| compound | space group | system | method | V/N [Å³/atom] | lab value |
|---|---|---|---|---|---|
| Al$_6$Cu$_2$CoRu | P3m1 | - | r2SCAN | 14.5 | - |
| WMo5N3 | P3m1 | +1% biaxial strain in the (0001) plane | PBEsol | 11.9 | - |
| Sc$_3$Ga$_2$N$_5$ | C2/m | +1% biaxial strain in the (010) plane | r2SCAN | 10.9 | - |
| Ta$_2$B | I4/mcm | +3% uniaxial strain along [100] | PET-OMat-S (machine-learned potential) | 14.0 | unstrained Ta2B (I4/mcm): volume 13.56 Å³/atom (diffraction) |
| anti-rutile Ti$_2$N | - | +2.4% biaxial strain in the (100) plane | PBEsol | 12.4 | unstrained Ti2N (P42/mnm): volume 12.37 Å³/atom (diffraction) |
| Pt$_4$GeTe$_5$ | R$\bar{3}$m | - | PET-OMat-S (machine-learned potential) | 22.5 | - |
| Sn | P43212 | - | SCAN+rVV10 | 30.3 | Sn (I41/amd): volume 27.06 Å³/atom (298 K, diffraction) |
| Ca$_3$N$_2$ | C2/m | - | r2SCAN | 17.3 | - |
| Bi$_5$As$_4$Te | Immm | at 1 GPa | SevenNet-l3i5 (machine-learned potential) | 28.3 | - |
| C$_{26}$H$_8$Cl$_2$F$_{14}$N$_2$O$_4$ | P$\bar{1}$ | - | SevenNet-l3i5+D3(BJ) (machine-learned potential) | 11.5 | - |
| C$_3$Si$_7$ | Cm | +1.6% biaxial strain in the (001) plane | PBEsol | 13.7 | - |
| Al$_2$CoNi$_2$Nb | Pmma | - | PBEsol | 12.3 | - |
| BiZnEu | P6$_3$/mmc | - | PBEsol | 25.5 | - |
| Cu$_4$CaSbAs | Cmmm | - | SCAN | 16.5 | - |
| AuBi2S3F | P21/m | - | r2SCAN | 22.5 | - |
| ZnSnPb$_2$Te$_4$ | C2/m | - | SevenNet-l3i5 (machine-learned potential) | 31.9 | - |
| Si3Ru2C2N3 | R3m | at 16 GPa | r2SCAN | 8.5 | - |
| Au$_7$Fe | Fm$\bar{3}$m | - | r2SCAN | 17.1 | - |
| AlIn$_3$NAs$_3$ | P3m1 | +1.2% biaxial strain in the (0001) plane | GFN1-xTB (tight binding) | 23.0 | - |
| Ni$_{13}$Pd$_3$ | P$\bar{6}$m2 | at 10 GPa | MEAM (force field) | 11.3 | - |
| IrRhSn4 | P4/mmm | - | r2SCAN | 21.5 | - |
| Cu$_5$Hg | P$\bar{6}$2m | - | HSE06 | 13.5 | - |
| PbGe$_2$Si$_5$ | Pmm2 | at 8 GPa | PET-OMat-S (machine-learned potential) | 21.2 | - |
| Pd$_2$Nb | Immm | - | PBEsol | 15.3 | - |
| AlSc$_2$CuO$_5$ | P3m1 | - | rev-vdW-DF2 | 11.7 | - |
| Ni$_2$PdB | Cmcm | +1% biaxial strain in the (001) plane | r2SCAN | 10.3 | - |
| Pt5Pd7 | Cm | - | EAM (force field) | 14.7 | - |
| C$_5$FeO$_5$ | C2/c | at 4 GPa | r²SCAN+D3(BJ) | 12.5 | C5FeO5 (C2/c) at ambient pressure: volume 16.01 Å³/atom (diffraction) |
| MgScZn | P4/nmm | - | r2SCAN | 19.8 | - |
| Au$_2$MnCa | Fm$\bar{3}$m | - | TM | 19.3 | - |
| GaNiW$_4$S$_8$ | F$\bar{4}$3m | - | GFN1-xTB (tight binding) | 18.1 | - |
| HfSrGe$_2$O$_6$ | F$\bar{4}$3m | - | PBEsol | 12.0 | - |